Computed values

DFT (r2SCAN) gives Al$_2$WZn [I-4m2] (-2% biaxial strain in the (001) plane) (remark: without LO-TO splitting) a highest-frequency Γ mode without LO–TO splitting of 398 cm^-1.
PET-MAD-S 1.6 (machine-learned potential) gives ordered Hf$_{0.5}$Ti$_{0.5}$Al [P4/mmm] (+1.5% shear strain between [001] and [110]) (remark: without LO-TO splitting) a highest-frequency Γ mode without LO–TO splitting of 318 cm^-1.
PET-OMat-S (machine-learned potential) predicts that AlBiInP [Pmc2$_1$] has a Voigt–Reuss–Hill shear modulus of 18.75 GPa, an E$_{VRH}$ of 49.54 GPa, a Poisson's ratio from the Hill-averaged bulk and shear moduli of 0.321, a v$_L$ (polycrystal) of 3.627 km s⁻¹, a polycrystalline transverse sound velocity of 1.861 km s⁻¹ and a Debye temperature from elastic constants of 201.3 K.
r2SCAN+rVV10 predicts that ordered NiTe$_{0.25}$S$_{0.75}$ [Pm] (remark: without LO-TO splitting) has a highest-frequency Γ mode without LO–TO splitting of 364 cm^-1.
SCAN+rVV10 predicts that C$_6$HfTa$_2$V$_3$ [P4mm] has a DOS within ~0.4 eV of E$_F$ of 0.505 states/eV per atom.
PBEsol on HSE06 bands + SOC predicts that ZrAuIn [F-43m] has an isotropically averaged electron mobility μ$_e$ at 300 K of 493.1 cm²/(V s), an average in-plane electron mobility at 300 K (strain plane) of 493.1 cm²/(V s), a μ$_e$ at 300 K (⊥ strained plane) of 493.1 cm²/(V s), a μ$_p$ at 300 K (isotropic average) of 69.13 cm²/(V s), a μ$_p$ (∥ strained plane, avg., 300 K) of 69.13 cm²/(V s) and a hole mobility perpendicular to the strained plane at 300 K of 69.13 cm²/(V s).
DFT (r2SCAN) predicts that In2Al3P5 [I-4m2] (remark: without LO-TO splitting) has a highest-frequency Γ mode without LO–TO splitting of 457 cm^-1.
DFT (PBEsol) predicts that chalcopyrite ZnGeAs2 [I-42d] (+3.6% biaxial strain in the (001) plane) has a lowest Γ-point phonon frequency excluding acoustic modes (imaginary reported as negative) of 67.51 cm^-1.
DFT (r2SCAN) predicts that H$_6$LiNa$_2$Rh [P-3m1] (-1.6% biaxial strain in the (0001) plane) has a calculated energy band gap of 3.2 eV.
hybrid DFT (HSE06) gives As$_2$NaO$_7$Sc [C2] a calculated minimum direct band gap of 5.900 eV.
BEEF-vdW gives NiP$_4$Pd$_3$Ru$_4$ [P-43m] a polycrystalline transverse sound velocity of 2.951 km s⁻¹ and a Debye temperature from elastic constants of 405.4 K.
rev-vdW-DF2 predicts that Al$_4$NP$_3$ [R3m] has a calculated minimum direct band gap of 0.462 eV.
HLE17 gives Br$_6$Cu$_2$Ti [R-3] a calculated minimum direct band gap of 0.822 eV.
DFT (r2SCAN) gives Ga$_2$Ru [Fddd] (+2% biaxial strain in the (100) plane, other dimensions held) an E$_{strained}$ − E$_{unstrained}$ of 14.64 meV per atom and an average in-plane stress (tensile positive) of 7.958 GPa.
DFT (r2SCAN) predicts that CuIn$_4$Rh$_3$ [P4/mmm] has a calculated energy band gap of 0.0 eV.
Stillinger-Weber (force field) predicts that Cd$_3$HgSeTe$_3$ [P3m1] has a Voigt–Reuss–Hill shear modulus of 20.31 GPa, an E$_{VRH}$ of 52.96 GPa, an elastic stiffness c11 of 73.61 GPa, an elastic stiffness c12 of 32.32 GPa, an elastic stiffness c13 of 28.99 GPa and an elastic stiffness c33 of 77.53 GPa.
DFT (PBEsol) gives Hf$_2$N$_2$Ti [R-3m] (+3.38% shear strain between [0001] and [1-100]) (remark: without LO-TO splitting) a highest-frequency Γ mode without LO–TO splitting of 522 cm^-1.
rVV10 predicts that Cl$_6$LiRe [C2/m] has a calculated energy band gap of 0.0 eV.
DD-RSH-CAM gives BaO$_3$Sn$_2$ [C2/c] a calculated energy band gap of 2.1 eV.
DFT (r2SCAN) predicts that MgSe$_5$Sn$_4$ [R-3m] (-0.5% biaxial strain in the (0001) plane) has a calculated energy band gap of 0.0 eV.
r2SCAN+D3(BJ)-ATM predicts that H$_6$KRhSr [F-43m] (+2% biaxial strain in the (110) plane) has an atomic volume of 13 Å³ per atom.
Experimentally, O2Ti (P42/mnm) has a volume of 10.38 Å³/atom (diffraction). MS-B86bl gives rutile O$_2$Ti an atomic volume of 11 Å³ per atom.
DFT (PBEsol) predicts that BaSrAuAs [F-43m] has a lowest Γ-point phonon frequency excluding acoustic modes (imaginary reported as negative) of 59.61 cm^-1 and a birefringence (n$_e$ − n$_o$) of 0.000.
vdW-DF3-opt2 gives InPtRhTi [I-4m2] (on the lattice of ScRhPtIn) a calculated energy band gap of 0.0 eV.
hybrid DFT (HSE06) predicts that LaNb$_2$O$_8$Y [I-4] (remark: doubtful: the cell and its end members may not have kept one structure) has a mixing enthalpy with respect to I41/a YNbO$_4$ and I41/a LaNbO$_4$ of 14.29 meV per atom.
Experiment gives P2SnZn (I-42d) at ambient pressure a band gap of 1.69 eV (295 K, band-to-band photoluminescence). hybrid DFT (HSE06) predicts that chalcopyrite P$_2$SnZn (at 2 GPa) has a calculated minimum direct band gap of 1.859 eV.
revTPSS predicts that CdHfZn [P4/nmm] has a DOS within ~0.2 eV of E$_F$ of 0.475 states/eV per atom.
Experimentally, W (Im-3m) has a volume of 15.85 Å³/atom (298 K, diffraction). hybrid DFT (HSE06) predicts that W [Ibam] has an atomic volume of 16 Å³ per atom.
DFT (PBEsol) gives AlGa$_3$Mg$_2$O$_8$ [R-3m] a m$_h$* (harmonic average over directions) of 1.410 mₑ, a Voigt–Reuss–Hill shear modulus of 82.27 GPa, an E$_{VRH}$ of 214.0 GPa, an elastic stiffness c11 of 315.0 GPa and an elastic stiffness c12 of 127.3 GPa.
MACE-MPA-0 (machine-learned potential) predicts that CuMgNiY [F-43m] has a K$_0$ of 66 GPa.
DFT-LDA gives Ca$_2$Ge$_3$Mn$_4$Pb [Amm2] a DOS within ~0.2 eV of E$_F$ of 0.525 states/eV per atom, an electron spin polarization in an energy window around E$_F$ of 0.96 % and a highest spin moment of any atom of 2.039 μ_B.
PET-OMat-S (machine-learned potential) gives Ti6GaSb [Pm-3] a lowest Γ-point phonon frequency excluding acoustic modes (imaginary reported as negative) of 101.8 cm^-1.